PBEsol, at 300 K with vibrations run on Mo2P3 in P-6m2 finished: PBEsol volume at 300 K including vibrational effects = 15.31 Å3/atom
r²SCAN run on MgRhH in Pmma finished: room-temperature resistivity = 13 μΩ cm
r2SCAN+rVV10 run on CsInSe2 in I-4m2 finished: calculated E_g (direct) = 1.61 eV
r2SCAN, for the best-conducting or the mean polarisation run on CaPd2Si2 in I4/mmm finished: lowest plasmon energy ħω_p (highest-conductivity or averaged polarization) = 14.43 eV
r2SCAN+U+rVV10 run on Ba3NiO4 in Immm finished: volume = 17 Å3/atom
Boltzmann equation in r2SCAN run on NaBi2InO6 in R3, temperature: 300 finished: average lattice thermal conductivity at 300 K (r2SCAN) = 2.47 W m-1 K-1, 300 K lattice thermal conductivity (LTC) in the lowest-κ direction from r2SCAN Boltzmann transport calculations = 2.21 W m-1 K-1, max-to-min anisotropy ratio of the phonon thermal conductivity at 300 K from r²SCAN BTE calculations = 1.18, r2SCAN average phonon linewidth-to-frequency ratio at 300 K = 3.8 %, ratio of coherence conductivity κ_c to total lattice thermal conductivity κ_L at 300 K (BTE with the r2SCAN functional) = 18 %
PBE run on ZrSb in Fm-3m finished: heat of formation = -0.6 eV per atom
r²SCAN run on AlB2-type TiB2 finished: volume = 9 Å3/atom; vs measured: volume 8.59 Å³/atom (diffraction)
PBEsol, with the gap widened to HSE06's run on CaCdGe2O6 in R3, carriers: electrons finished: electronic dielectric constant with a scissor shift to the HSE06 band gap = 3.8, static dielectric constant with the band gap corrected to the HSE06 value = 13.0
r2SCAN+rVV10 run on CaGa2I4 in C2/m finished: volume = 36 Å3/atom
PBEsol run on SrYTl2 in Fm-3m finished: volume = 29 Å3/atom
r²SCAN run on beta-ZrSi in Cmcm finished: modulus of rigidity (G) = 98.2 GPa, Young modulus = 242 GPa
r2SCAN, of the electrons alone, at long wavelengths run on PbFCl-type BiOBr finished: double refraction = 0.369, real part of the refractive index = 2.460; vs measured: BiOBr (layered BiOBr, P4/nmm): refractive index 2.2 (nanostructure, at 1550 nm, in the basal plane, spectral ellipsometry)
r2SCAN+rVV10 run on inverse perovskite Ca3SnO finished: calculated energy band gap = 0.1 eV
r²SCAN run on ZrTa4H5 in Cccm finished: ρ_calc = 12.81 g/cc, decomposition energy ΔE_d (compound minus competing phases) = 86 meV atom⁻¹, E_coh per atom = 5.18 eV per atom, DOS at the Fermi level = 0.22 per eV per atom
r²SCAN run on SrMgSbH in P3m1 finished: high-frequency dielectric constant ε_∞ = 7.67, frequency of the lowest-lying optic mode at the zone centre = 93 cm⁻¹, highest Γ-point phonon frequency including LO–TO splitting = 1150 cm⁻¹, mean infrared-active phonon frequency = 111 cm⁻¹